Calculated properties

At the r²SCAN level, TiWN2 [R-3m] shows a formation enthalpy of -0.9 eV/atom.
According to r²SCAN, germanium oxide [C2/c] has a volume of 15 A^3/atom. When GeO2 (P42/mnm) is measured, the volume is 9.22 Å³/atom (diffraction).
At the PBE+D3(BJ) level, InTe [P63/mmc] shows a bulk modulus B0 of 24 GPa. Experiment gives InTe (I4/mcm) a bulk modulus of 28.7 GPa (high-pressure diffraction).
According to SevenNet-l3i5 (machine-learned potential), MgHgZnSe3 [P3m1] (remark: without LO-TO splitting) has a highest Γ-point phonon frequency of 212 cm⁻¹.
At the r²SCAN level, MgZr3 [Pm-3m] shows a volume of 22 A^3/atom.
At the PET-MAD-S 1.6 (machine-learned potential) level, strontium nitride bromide [R-3m] shows a volume of 25 A^3/atom. Experiment gives it a volume of 24.37 Å³/atom (diffraction).
According to GW (G0W0@PBEsol), zinc blende aluminum antimonide (-0.8% strain applied along the [110] axis) has a calculated min. direct gap of 2.012 eV. In the lab, unstrained AlSb (F-43m) shows a smallest direct gap of 2.22 eV.
At the RPBE level, a 2D form of nickel monoxide (with the lattice vectors of SnO) (remark: doubtful) shows a net magnetic moment μ of 0.7 μB per atom.
At the GGA-PBEsol level, ordered Al0.5In0.5GaS3 [R3] ((0001)-plane biaxial strain: +1.2%) shows a hole effective mass mh* harmonically averaged over directions of 0.631 m₀, a strain energy per atom of 2.995 meV per atom and an average in-plane stress (tensile positive) of 2.221 GPa.
At the PET-OMat-S (machine-learned potential) level, PbAl4 [R-3m] shows a lowest zone-center optical phonon frequency (negative if imaginary) of 28.20 cm⁻¹.
According to r²SCAN, HfPtSe2Te2 [P2/m] (pressure: 3 GPa) has a D(E) averaged from about 0.2 eV below to about 0.2 eV above EF of 0.195 states/eV per atom.
According to GGA-PBEsol, Sn4S7Se [R3m] (-1.2% uniaxial strain along [11-20]) has a calculated min. direct gap of 0.836 eV.
At the GGA-PBEsol level, Ni [Fm-3m] (remark: doubtful) shows an elastic stiffness c12 of 182.4 GPa, a polycrystalline Poisson's ratio ν (Hill average) of 0.291 and a vL (polycrystal) of 6.327 km s⁻¹. Experiment gives it a C12 of 147 GPa (single crystal, bulk value, ultrasonic), a Poisson's ratio of 0.312 (293 K, unmagnetised, soft) and a longitudinal speed of sound of 5850 m/s.
At the GGA-PBEsol level, Sc3In3GaN7 [R3m] (+0.75% biaxial strain in the (0001) plane) shows a hole effective mass mh* harmonically averaged over directions of 0.467 m₀, a strain energy per atom of 1.666 meV per atom and an average in-plane stress (tensile positive) of 3.264 GPa.
At the HSE level, SnF2Br2 [Cmmm] (with the lattice vectors of TiF2Br2) shows a calculated min. direct gap of 2.568 eV.
According to LAK, Ba2FeNbO6 [P4/mmm] (remark: doubtful: it includes the strain energy of another functional's geometry) has a formation enthalpy of -2.8 eV/atom.